Calculated properties

## rhombohedral NaTlPb2Cl6 (#146)
r2SCAN+rVV10 results
volume: 30.6 Å³ per atom

## cubic LaAgZn2 (#225)
DFT (r2SCAN) results
volume: 20.7 Å³ per atom

## triclinic PdTeSe3 (#2)
r2SCAN+rVV10 results
volume: 26.8 Å³ per atom

## YNi5Sn2 (Immm)
DFT (r2SCAN) results
volume: 15.8 Å³ per atom

## monoclinic Li2NiAlO4 (#10)
r2SCAN+U results
volume: 8.2 Å³ per atom

## tetragonal La2Au (#140)
DFT (r2SCAN) results
volume: 31.5 Å³ per atom

## triclinic C8H8AgN3O3 (#2)
r2SCAN+rVV10 results
volume: 9.6 Å³ per atom
lab value: volume 10.18 Å³/atom (293 K, diffraction)

## Sr2Pd21As6 (Fm-3m)
DFT (r2SCAN) results
volume: 16.7 Å³ per atom

## S-phase MgCuAl2
DFT (r2SCAN) results
volume: 16.2 Å³ per atom
lab value: volume 16.55 Å³/atom (diffraction)

## monoclinic AgIn2Po3I (#8)
r2SCAN+rVV10 results
volume: 38.2 Å³ per atom

## tetragonal HfMnRh4Zn2 (#123)
DFT (r2SCAN) results
volume: 14.3 Å³ per atom

## hexagonal Ta4SnGeC2 (#187)
DFT (r2SCAN) results
volume: 14.9 Å³ per atom

## rhombohedral BiAuTe2 (#166)
r2SCAN+rVV10 results
volume: 38.2 Å³ per atom

## monoclinic Pm2MnCl8 (#12)
r2SCAN+U+rVV10 results
volume: 25.2 Å³ per atom

## tetragonal MgCo3In2 (#123)
DFT (r2SCAN) results
volume: 15.2 Å³ per atom

## tetragonal Mg5AgIn8 (#82)
DFT (r2SCAN) results
volume: 23.9 Å³ per atom

## rhombohedral Li2AgInCl6 (#146)
DFT (r2SCAN) results
volume: 21.8 Å³ per atom

## cubic Zr2TcRu (#225)
DFT (r2SCAN) results
volume: 17.4 Å³ per atom

## trigonal YScTe2 (#164)
r2SCAN+rVV10 results
volume: 27.3 Å³ per atom

## hexagonal Ti4GeC2Bi (#187)
DFT (r2SCAN) results
volume: 14.6 Å³ per atom

## orthorhombic sodium tetraiodoaluminate (#62)
r2SCAN+rVV10 results
volume: 39.6 Å³ per atom
lab value: volume 41.29 Å³/atom (diffraction)

## rhombohedral UGeCl6 (#148)
r2SCAN+U results
volume: 28.4 Å³ per atom

## trigonal KYCdCl6 (#163)
r2SCAN+rVV10 results
volume: 29.6 Å³ per atom

## orthorhombic BeHCl (#36)
r2SCAN+rVV10 results
volume: 14.2 Å³ per atom

## hexagonal Y2Co3Ru (#194)
DFT (r2SCAN) results
volume: 16.1 Å³ per atom

## monoclinic Mg6MnGa2 (#8)
DFT (r2SCAN) results
volume: 19.6 Å³ per atom

## monoclinic Co3ZnB2 (#12)
DFT (r2SCAN) results
volume: 9.1 Å³ per atom

## monoclinic NaCaZnScSi4O12 (#5)
DFT (r2SCAN) results
volume: 11.2 Å³ per atom

## BaLaAu4 (P6/mmm)
DFT (r2SCAN) results
volume: 26.5 Å³ per atom

## orthorhombic Sr2Ir3In5 (#36)
DFT (r2SCAN) results
volume: 22.6 Å³ per atom

## tetragonal Sc2RuBi (#123)
DFT (r2SCAN) results
volume: 21.2 Å³ per atom

## YCu2Au4Al (R-3m)
DFT (r2SCAN) results
volume: 17.4 Å³ per atom